When Rb2NaHgF6 (space group Fm-3m) is calculated with PET-MAD-S 1.6 (machine-learned potential), the mean atomic volume is 17 Å³/atom.
When MoWGe2Si2 (space group C2/m) is calculated with DFT-PBEsol, the mean atomic volume is 14 Å³/atom.
We ran hybrid DFT (HSE06) on BaPdSnSi2 (space group I4mm, No. 107) and found that its mean atomic volume is 22 Å³/atom.
When In5NP2As2 (space group R3m) (at 2 GPa) is calculated with r2SCAN+D3(BJ)-ATM, the mean atomic volume is 24 Å³/atom.
When Co3RuPd4Si4 (space group I-42m, No. 121) is calculated with hybrid DFT (HSE06), the mean atomic volume is 13 Å³/atom.
When NiMgGa (space group Amm2, No. 38) is calculated with hybrid DFT (HSE06), the mean atomic volume is 16 Å³/atom.
We ran DFT (r2SCAN) on Al2PSb (space group R3m, No. 160) (at 2 gigapascals) and found that its mean atomic volume is 24 Å³/atom.
When Sn2SiGe3 (space group P3m1, No. 156) is calculated with optB88-vdW, the mean atomic volume is 28 Å³/atom.
When A15 Nb3Au ((111) plane strained biaxially by +1.5%) is calculated with DFT (r2SCAN), the mean atomic volume is 18 Å³/atom. In experiments on unstrained Nb3Au (Pm-3n), the volume is 17.73 Å³/atom (diffraction).
When HfAuIn (space group F-43m, No. 216) is calculated with DFT-PBEsol, the mean atomic volume is 22 Å³/atom.
When YTiN2 (space group R-3m, No. 166) is calculated with AM05, the mean atomic volume is 11 Å³/atom.
When Pb4Cd2Se5Te (space group P-3m1, No. 164) is calculated with r2SCAN+SOC, the mean atomic volume is 28 Å³/atom.
We ran DFT-PBEsol on SnSiO4 (space group I-4, No. 82) (uniaxial [100] strain of -1.2%) and found that its mean atomic volume is 18 Å³/atom.
When NaCl-type LaO ((001) plane strained biaxially by +3%) is calculated with rVV10, the mean atomic volume is 18 Å³/atom.
We ran rVV10 on Sr3PbO4 (space group I4mm, No. 107) and found that its mean atomic volume is 18 Å³/atom.
We ran SevenNet-l3i5 (machine-learned potential) on Be2HgZnSe4 (space group Cm, No. 8) and found that its mean atomic volume is 22 Å³/atom.
When GaWO4F (space group P4/nmm, No. 129) is calculated with PET-OMat-S (machine-learned potential), the mean atomic volume is 14 Å³/atom.
We ran DFT-PBEsol on CoIn4 (space group Pm-3m, No. 221) and found that its mean atomic volume is 24 Å³/atom.
We ran DFT (r2SCAN) on Y3Pt2Ga (space group P4/mmm, No. 123) and found that its mean atomic volume is 22 Å³/atom.
When Rb2Na2TiSe4 (space group C222) is calculated with DFT-PBEsol, the mean atomic volume is 34 Å³/atom.
We ran rVV10 on Hf2ZrSe2Te4 (space group P3m1) (-1.6% uniaxial strain along [11-20]) and found that its mean atomic volume is 29 Å³/atom.
We ran r2SCAN+SOC on BeCdGe2As4 (space group I-4) and found that its mean atomic volume is 22 Å³/atom.
We ran hybrid DFT (HSE06) on Ga6P3SbAs2 (space group Cm) and found that its mean atomic volume is 23 Å³/atom.
We ran DFT-PBEsol on TiNiSi4 (space group R-3m, No. 166) (uniaxial [11-20] strain of -0.75%) and found that its mean atomic volume is 14 Å³/atom.